Simulation summary

GGA-PBE predicts that Mg7V (I4/mmm) has a magnetic moment of 0.00 μ_B/atom.
r²SCAN predicts that CaCO3 (Pnma) (-1.6% equibiaxial strain in (001)) has a cell volume per atom of 12.4 Å^3/atom. When unstrained CaCO3 (Pnma) is measured, the volume is 12.52 Å³/atom (diffraction).
r²SCAN gives Ge3Hf3N8 (Pm) an electron effective mass of 0.30 m0.
PBE+D3 gives BiAgO2 (P63/mmc) a cell volume per atom of 19.1 Å^3/atom.
vdW-DF-cx gives monoclinic HfO2 (+3% equibiaxial strain in (001)) a theoretical band gap E_g of 3.87 eV. Experimentally, unstrained HfO2 (monoclinic, P21/c) has a band gap of 5.7 eV.
GGA-PBE gives marcasite FeS2 (Pnnm) (uniaxially strained by -0.8% along [001]) a hole effective mass (harmonic mean over directions) of 0.833 m0, a strain energy of 0.762 meV per atom and a uniaxial stress σ (positive in tension) of -2.099 GPa.
r²SCAN predicts that Cd3STe2 (Cm) has an electron effective mass of 0.10 m0.
GGA-PBEsol gives MoZnBa2O6 (Fm-3m) (-2.25% equibiaxial strain in (001)) (remark: doubtful) a hole effective mass (harmonic mean over directions) of 0.721 m0.
r²SCAN predicts that SnHf3O8 (P4/mmm) has a formation energy from the elements of -3.18 eV/atom.
LDA predicts that w-BN has a cell volume per atom of 5.8 Å^3/atom. When BN (F-43m) is measured, the volume is 5.91 Å³/atom (diffraction).
r2SCAN+rVV10 predicts that ordered BeI1.25Br0.75 (P1) has a hole effective mass (harmonic mean over directions) of 2.889 m0.
PET-OMAD-S+D3(BJ) (machine-learned potential) gives Ga6P4SbAs (Cm) (with the lattice vectors of In6P4SbAs) a lowest zone-center optical phonon frequency (negative if imaginary) of 71.98 cm^-1.
GGA-PBE predicts that NiPd (Pmmn) (spin-paired calculation) has an a-axis lattice constant of 2.713 Å, a unit-cell parameter b of 3.534 Å, a lattice constant c of 5.520 Å, a crystal density of 10.36 g/cm³ and a nearest-neighbor distance averaged over all atoms of 2.559 Å.
PET-OMat-S (machine-learned potential) predicts that FeMoPBi (Pm) (remark: without LO-TO splitting) has a maximum zone-center phonon frequency (no LO-TO splitting) of 377 cm^-1.
SevenNet-0 (machine-learned potential) gives ordered Cd0.2Zn0.8O (R3m) a bulk modulus B of 120 GPa.
GGA-PBEsol gives HfZrSe4 (P21/m) a crystal density of 7.243 g/cm³, a nearest-neighbor distance averaged over all atoms of 2.678 Å, an a-axis lattice constant of 7.256 Å, a unit-cell parameter b of 3.873 Å, a lattice constant c of 9.892 Å and a ∠(a, c) of the conventional cell of 105.0 °.
LDA predicts that Cu2Se (Pn-3m) has a cell volume per atom of 22.4 Å^3/atom. When Cu2Se (F-43m) is measured, the volume is 16.60 Å³/atom (diffraction).
GGA-PBE gives NbV2C3 (P-3m1) a DOS at the Fermi level of 0.507 states/eV per atom.
GGA-PBEsol predicts that diaboleite (H4Pb2CuO4Cl2) (+2% equibiaxial strain in (001)) has a magnetic moment of 0.08 μ_B/atom.
HSE06@PBE predicts that MgZn2HgSe4 (Pmm2) (-1% biaxial strain in the (001) plane) has a theoretical band gap E_g of 1.49 eV.
PET-OMat-S (machine-learned potential) predicts that ZrHfAl4C5 (R3m) (+0.75% equibiaxial strain in (0001)) has a strain energy of 1.881 meV per atom and a mean in-plane normal stress in the tension-positive convention of 3.285 GPa.
r²SCAN predicts that Mo5ZrN6 (C2/m) has a cell volume per atom of 10.4 Å^3/atom.
TASK predicts that cubic antiperovskite Na3OCl (+1% equibiaxial strain in (111)) has a theoretical band gap E_g of 4.65 eV.
LDA predicts that ordered W0.5Mo0.5Te2 (P-6m2) (-0.8% equibiaxial strain in (0001)) has a theoretical band gap E_g of 0.68 eV.